DFT results

Formula; Symmetry; Theory; Remark; Formation energy [eV/atom]; observed
BaCaZn intermetallic; #12; PET-OMAD-S (machine-learned potential); -; -0.09; -
SiO2; P212121; DFT-HSE06; -; -2.93; SiO2 (α-quartz): formation enthalpy -910.7 kJ/mol (298 K, assessed for consistency with phase equilibria)
Sc4Cu2ZnAl intermetallic; #166; DFT-PBEsol; -; -0.33; -
Hf2O (hafnium oxide); #58; DFT-r2SCAN; -; -1.88; -
La2CoAlO6 (lanthanum cobalt aluminum oxide); #148; r²SCAN+rVV10; -; -3.17; -
Mn3Ge (manganese germanide); #223; DFT-PBEsol; -; -0.09; -
Zr3NiLiCuAl3; #190; MACE-MPA-0 (machine-learned potential); -; -0.40; -
PtPdSi4 (platinum palladium silicide); #166; SevenNet-0 (machine-learned potential); -; -0.33; -
CaAuCuGe2 (calcium gold copper germanide); #119; DFT-r2SCAN; -; -0.43; -
ordered Sn0.5Ge0.5S2; #82; DFT-HSE06; -; -0.37; -
SrRh2Al2; P4/nmm; DFT (LDA); doubtful: it includes the strain energy of another functional's geometry; -0.75; -
SrCuGa2Al; I-4m2; MACE-MPA-0 (machine-learned potential); -; -0.37; -
BaZn2Bi2 intermetallic; #139; r²SCAN+D4; -; -0.44; -
ScSiTe3; #162; r²SCAN+D3(BJ); -; -0.81; -
ordered Sn2.5Si0.5N4; #166; DFT (LDA); doubtful: it includes the strain energy of another functional's geometry; -0.27; -
La4AlSbSeS; #2; DFT-HSE06; -; -1.54; -
SnAsTe3; P21/m; r²SCAN-L; doubtful: it includes the strain energy of another functional's geometry; -0.06; -
Zr3CoNi2Al3; P-62m; DFT (LDA); doubtful: it includes the strain energy of another functional's geometry; -0.64; -
Sr2Ag2TeSBr2; Imma; DFT-r2SCAN; -; -1.41; -
InSnO3 (indium tin oxide); #162; DFT-r2SCAN; -; -1.62; -
HfMn2 intermetallic; #194; SevenNet-0 (machine-learned potential); -; -0.27; formation enthalpy -60.9 kJ/mol (powder, high-temperature direct synthesis calorimetry)
Sr4Ca4SiGe3; #107; DFT-PBEsol; -; -0.55; -
Ba3LaS4 (barium lanthanum sulfide); #13; DFT-r2SCAN; -; -2.42; -
CdHg2Se2Te; #36; DFT-HSE06; doubtful: it includes the strain energy of another functional's geometry; -0.41; -
ZnCdTaN3; C2/m; vdW-DF-C09; doubtful: it includes the strain energy of another functional's geometry; -0.68; -
IrCo6 intermetallic; #187; PET-OMat-S (machine-learned potential); -; 0.04; -
Ti2NiAu intermetallic; #99; DFT-PBEsol; -; -0.40; -
V2Fe3NiZn6 intermetallic; #107; SevenNet-l3i5 (machine-learned potential); -; -0.04; -
K2Ag2GeS4; #70; r²SCAN+D3(BJ)+SOC; doubtful: it includes the strain energy of another functional's geometry; -0.85; -
OsSi2 (osmium silicide); #64; DFT-HSE06; doubtful: it includes the strain energy of another functional's geometry; -0.58; formation enthalpy -24.6 kcal/mol (298 K)
Fr9Bi2Sb (francium bismuth antimonide); #71; optB88-vdW; doubtful: it includes the strain energy of another functional's geometry; -0.37; -
Sc8Si4TeSe3; R-3m; DFT-HSE06; doubtful: it includes the strain energy of another functional's geometry; -1.25; -